Compound & Space group & Case & lab value & Method & Remark & Result \\
\hline
(101)-oriented Co1 Hf4 P1 surface & P4/mcc & t_film = 4.0 Å & - & r²SCAN & - & electron work function 3.7 eV \\
(110)-oriented Al1 Ru2 Ti1 surface & P4/mmm & t_film = 6.4 Å & - & r²SCAN & - & electron work function 4.6 eV \\
Mg4 Se1 Te7 Zn4 & Pmm2 & - & - & r2SCAN+D3(BJ)-ATM & - & V/N 30 Å³/atom \\
wurtz-kesterite Li2ZnGeSe4 & - & Na substituting for Li (site 1 of 2), 1-in-8 replacement & undoped Li2ZnGeSe4 (monoclinic, Pc): band gap 1.86 eV & GGA-PBEsol & - & computed width of the largest electronic gap close to EF 1.871 eV; computed energy separation between the highest filled and lowest empty states 1.871 eV \\
Co1 Fe2 Ni1 & Pmmm & - & - & EAM (force field) & - & frequency of the lowest Γ-point optical mode (negative values denote imaginary frequencies) 84.21 cm-1 \\
Ni1 V1 & P4/nmm & Au substituting for Ni, 1-in-16 replacement & - & r²SCAN & - & mean density of states in a window of roughly ±0.4 eV centred on EF 0.896 states/eV per atom \\
(110)-oriented In2 Mg1 Sr3 surface & P4/mmm & t_film = 8.6 Å & - & vdW-DF-cx & - & mean density of states in a window of roughly ±0.2 eV centred on EF 0.951 states/eV per atom \\
As2 Ca1 & P21/m & - & - & HISS & - & V/N 23 Å³/atom \\
(001)-oriented Fe4 Si2 Zr1 surface & P42/mnm & t_film = 9.2 Å & - & r2SCAN+rVV10 & - & surface energy γ 2.6 J/m² \\
wurtzite-kesterite Ag2ZnSiS4 & - & - & optical gap 3.28 eV (at an unstated temperature, by diffuse reflectance spectroscopy) & r2SCAN+D3(BJ)-ATM & - & computed width of the largest electronic gap close to EF 2.217 eV; computed energy separation between the highest filled and lowest empty states 2.217 eV \\
Ca4 Ni1 & R-3m & Cu substituting for Ni, 1-in-7 replacement & - & HSE & - & mean density of states in a window of roughly ±0.4 eV centred on EF 0.607 states/eV per atom \\
Ca1 Zn2 & P63/mmc & Al substituting for Zn (6-fold site), 1-in-24 replacement & - & LDA & - & mean density of states in a window of roughly ±0.4 eV centred on EF 0.459 states/eV per atom \\
Ba3 Nb2 O9 Sr1 & P-3m1 & Cs substituting for Ba (12-fold site), 1-in-9 replacement & - & SevenNet-0+D3(BJ) (machine-learned potential) & - & energy of substitution 3.8 eV \\
Au3 Ni1 & P4/mmm & Cu substituting for Au (next to 12 Au), 1-in-24 replacement & - & HSE & - & mean density of states in a window of roughly ±0.4 eV centred on EF 0.427 states/eV per atom \\
GaAl3PSb3 & Pm & In substituting for Al (site 1 of 3), 1 in 12 & - & r²SCAN & - & a-axis lattice constant 6.979 Å; b 4.231 Å; c-axis lattice parameter 7.343 Å; average distance from the impurity site to the 4 nearest atoms 2.737 Å; relative variation of the volume per atom 1.132 % \\
Cu2 Ge1 Hg1 Se3 Te1 & Cm & Sb substituting for Ge, 1-in-4 replacement & - & r²SCAN & - & a-axis lattice constant 8.345 Å; b 8.360 Å; c-axis lattice parameter 7.107 Å; average distance from the impurity site to the 4 nearest atoms 2.728 Å; relative variation of the volume per atom 1.959 % \\
(001)-oriented Ag2 Cl1 F2 surface & Fddd & t_film = 7.1 Å & - & r²SCAN & - & surface energy γ 0.2 J/m² \\
Y8P3S4 & C2/m & neutral S vacancy (site 3 of 3), 30-atom cell, from the pure elements & - & vdW-DF3-opt1 & doubtful: it includes the strain energy of another functional's geometry & formation enthalpy 5.0 eV \\
Al3 As2 Ga1 N2 & Pm & Sn substituting for Al (site 1 of 3), 1-in-12 replacement & - & HSE & - & mean density of states in a window of roughly ±0.4 eV centred on EF 0.079 states/eV per atom \\
(100)-oriented In1 Zr5 surface & Cmmm & t_film = 8.8 Å & - & vdW-DF & - & mean density of states in a window of roughly ±0.2 eV centred on EF 1.414 states/eV per atom \\
Al1 As6 Ga1 In6 P2 & I4/mmm & - & - & GGA-PBEsol & - & mean density of states in a window of roughly ±0.4 eV centred on EF 0.482 states/eV per atom; mixing enthalpy with respect to P4/mmm In3GaAs3P and P4/mmm In3AlAs3P 0.893 meV atom⁻¹ \\
C1 N4 Ta5 & P-6m2 & - & - & HSE & - & formation energy per atom -1.1 eV per atom \\
Ba2CN2Br2 & C2/m & - & - & LDA & doubtful & hole conductivity effective mass (directional harmonic mean) 2.082 m0 \\
Ba3 Cr2 O9 Zr1 & P-3m1 & neutral Ba vacancy (site 1 of 2), 30 atoms/cell & - & r²SCAN & - & mean density of states in a window of roughly ±0.4 eV centred on EF 0.375 states/eV per atom; spin polarization around the Fermi energy 99.51 %; total magnetization of the cell 6 Bohr magnetons; max. atomic spin moment ms 1.626 Bohr magnetons \\